HfCoGe2Si2 (R3m, #160) / r²SCAN+rVV10 / calculated band gap: 0.00 eV
CaAg3Ga2 (Cmmm), -1% biaxial strain in the (001) plane / PBEsol / calculated band gap: 0.00 eV
Ga3SbN3As (P3m1, #156) / WC / calculated band gap: 0.00 eV
Be2PN3 (Cmc21, #36) / TASK / calculated band gap: 6.21 eV
Pt3SeS3Te2 (P3m1, #156), -1.2% (0001) biaxial strain / HSE06+D3(BJ) / calculated band gap: 0.00 eV
ordered AlAs0.2Sb0.8 (R3m, #160), under an applied pressure of 1.5 GPa / HSE06 / calculated band gap: 1.13 eV
Ag2GeS3 (Cc, #9), +1% (010) biaxial strain / HSE03 / calculated band gap: 1.36 eV [experiment: unstrained Ag2GeS3 (Cmc21): band gap 1.98 eV (optical absorption edge)]
LiAgSe (Cmme, #67), keeping the LiAgS lattice / HSE06 / calculated band gap: 2.29 eV